First-principles data

MgYPdCu (F-43m, no. 216)
functional: DFT-PBEsol
resistivity ρ at 300 K: 22.1 μΩ-cm

theta-aluminum(III) oxide
functional: DFT-PBEsol
static dielectric constant κ: 8.9
lab value: Al2O3 (R-3c): static permittivity 10 (substrate, at 10 GHz)

Ca2AgCuP2 (P-6m2, no. 187)
functional: DFT-r2SCAN
formation energy: -0.89 eV atom⁻¹

Ti4NiPd (Cmmm)
functional: DFT-PBEsol
lowest zone-center optical phonon frequency (negative if imaginary): 92.67 cm-1

K3NaMoWO8 (P3m1, no. 156)
functional: DFT-HSE06
V/N: 17.6 Å³ per atom

LaNi5Al2 (I4/mmm, no. 139)
functional: DFT-HSE06
density of states within about 0.2 eV of the Fermi energy: 0.339 states/eV per atom

HfTiB4 (Pmmm, no. 47)
functional: DFT-PBEsol
V/N: 9.1 Å³ per atom

Ta2CrRu (Fm-3m, no. 225)
functional: DFT-r2SCAN
V/N: 15.2 Å³ per atom

CsTaOBrF3 (P1)
functional: r2SCAN+D3(BJ)
V/N: 22.8 Å³ per atom

Ca4PBiCl2 (P2/m, no. 10)
functional: DFT-r2SCAN
V/N: 28.3 Å³ per atom

ZrNiCuAl (P63mc, no. 186)
functional: EAM (force field)
bulk modulus: 106 GPa

ilmenite-type zinc metasilicate, -2.25% uniaxial strain along [1-100]
functional: DFT-r2SCAN
remark: without LO-TO splitting
highest phonon wavenumber at q = 0 (without LO–TO splitting): 813 cm-1

Mo3Ru2Cu (P4/mmm, no. 123)
functional: OFR2
density of states within about 0.2 eV of the Fermi energy: 0.952 states/eV per atom

YHfB4 (Immm, no. 71)
functional: DFT-r2SCAN
ρ_calc: 7.862 g/cm³
average nearest-neighbor distance: 2.104 Å
unit cell dimension a: 3.209 Å
unit-cell parameter b: 5.577 Å
unit-cell parameter c: 7.331 Å
average distance from the Hf site to its 12 nearest neighbors: 2.605 Å

Cu4TiTe2S2 (Fmm2, no. 42)
functional: HISS
longitudinal sound velocity vl (polycrystalline): 4.015 km/s
isotropic aggregate VS: 2.255 km/s
ΘD (elastic): 271.0 K

chalcopyrite copper aluminum selenide, +2% biaxial strain in the (100) plane
functional: DFT-r2SCAN
V/N: 21.9 Å³ per atom
lab value: unstrained CuAlSe2 (I-42d): volume 21.54 Å³/atom (diffraction)

1T-hafnium(IV) sulfide, +0.5% biaxial strain in the (0001) plane
functional: DFT (LDA)
lowest zone-center optical phonon frequency (negative if imaginary): 154.8 cm-1

TiVMoSnS8 (P2/m, no. 10)
functional: HSE06+D3(BJ)
remark: doubtful: the cell and its end members may not have kept one structure
ΔE_mix vs. P2/m TiV2SnS8 and P2/m TiMo2SnS8: 7.327 meV per atom

Ag4Al (Immm, no. 71)
functional: SevenNet-l3i5 (machine-learned potential)
remark: without LO-TO splitting
highest phonon wavenumber at q = 0 (without LO–TO splitting): 201 cm-1

Cs3KAg2Sb2 (Pm, no. 6)
functional: PET-OMat-S+D3(BJ) (machine-learned potential)
isotropic aggregate VS: 1.121 km/s
ΘD (elastic): 110.2 K

Al3As2Sb (P63mc, no. 186)
functional: PET-OMat-S (machine-learned potential)
V/N: 25.7 Å³ per atom

AlP (P42/mnm), +1% biaxial strain in the (100) plane
functional: SevenNet-0 (machine-learned potential)
E(ε) − E(0): 1.248 meV per atom
mean biaxial stress (tension positive): 0.996 GPa

Ca2CdZnTe4 (I-4)
functional: DFT-PBEsol
remark: without LO-TO splitting
highest phonon wavenumber at q = 0 (without LO–TO splitting): 188 cm-1

Pb4Se2STe (Cm, no. 8)
functional: DFT-r2SCAN
remark: doubtful
electron band mass: 0.16 m₀

Cu7Si (Fm-3m, no. 225), +1% uniaxial strain along [110]
functional: DFT-PBEsol
density of states within about 0.2 eV of the Fermi energy: 0.278 states/eV per atom
E(ε) − E(0): 0.608 meV per atom
uniaxial tensile stress (negative in compression): 1.647 GPa

WTaMoRu (P4mm, no. 99), on the lattice of TiTaMoRu
functional: DFT-HSE06
computed band gap: 0.00 eV

Ba2Au3Si (Pmm2, no. 25)
functional: BEEF-vdW
V/N: 29.1 Å³ per atom

Sc2AuO2 (I4/mmm, no. 139)
functional: r2SCAN+rVV10
formation energy: -2.80 eV atom⁻¹

CaZn3In (I4mm, no. 107), on the lattice of BaZn3In
functional: SevenNet-l3i5 (machine-learned potential)
remark: without LO-TO splitting
highest phonon wavenumber at q = 0 (without LO–TO splitting): 127 cm-1

Ca4TaNbN6 (C2, no. 5)
functional: DFT-r2SCAN
remark: without LO-TO splitting
highest phonon wavenumber at q = 0 (without LO–TO splitting): 772 cm-1

ZnY3N (Pm-3m)
functional: DFT-PBEsol
lowest zone-center optical phonon frequency (negative if imaginary): 97.84 cm-1

Zr4GeC2P (P-6m2, no. 187)
functional: DFT-HSE06
remark: doubtful: it includes the strain energy of another functional's geometry
formation energy: -1.10 eV atom⁻¹